Simulation summary

r2SCAN run on cubic Pb₂ScBiO₆ (No. 225), on the lattice of Ba2ScBiO6 finished: electron effective mass = 0.46 m0
r2SCAN run on rhombohedral Sr₃Ga₂O₆ (No. 167) finished: electron effective mass = 0.47 m0
r2SCAN run on rhombohedral Mg₂AgO₆I (No. 146), R3 order with 88% unlike pairs finished: electron effective mass = 0.36 m0
BEEF-vdW run on NaHSe (P4/nmm) (remark: doubtful: it relaxed to a cell whose proportions differ from the given one's by over 8%) finished: electron effective mass = 0.35 m0
HSE06+D3(BJ) run on monoclinic C₁₀H₁₀Br₄N₂Zn (No. 14), on the lattice of C10H10Cl4N2Zn finished: electron effective mass = 3.00 m0
r2SCAN run on monoclinic NaSr₂Fe₂N₃ (No. 15), -4.5% uniaxial strain along [100] finished: electron effective mass = 1.52 m0
v2-sregTM run on trigonal GeBi₄STe₆ (No. 164) finished: electron effective mass = 0.27 m0
vdW-DF3-opt1 run on KAlSe2 (I-42d) finished: electron effective mass = 0.25 m0
r2SCAN run on Al5As4Sb (Imm2) finished: electron effective mass = 0.32 m0
HSEsol+SOC run on monoclinic dibarium trisilicate (Ba₂Si₃O₈) (No. 4) finished: electron effective mass = 0.45 m0
r2SCAN run on orthorhombic LaYAl₂O₆ (No. 44), at 9 GPa finished: electron effective mass = 0.72 m0
LDA run on rhombohedral W₂Se₃Te (No. 160) finished: electron effective mass = 0.52 m0
PBEsol run on ZnSe (P63mc), on the lattice of ZnS finished: electron effective mass = 0.12 m0 [expt.: unstrained ZnSe (F-43m): electron mass 0.13 m_e]
r2SCAN run on Ga2SiO5 (Pnma) finished: electron effective mass = 0.36 m0
TM run on monoclinic C₆H₁₈BGaO (No. 14) finished: electron effective mass = 0.91 m0
r2SCAN run on In3Al2As4Sb (R3m) finished: electron effective mass = 0.05 m0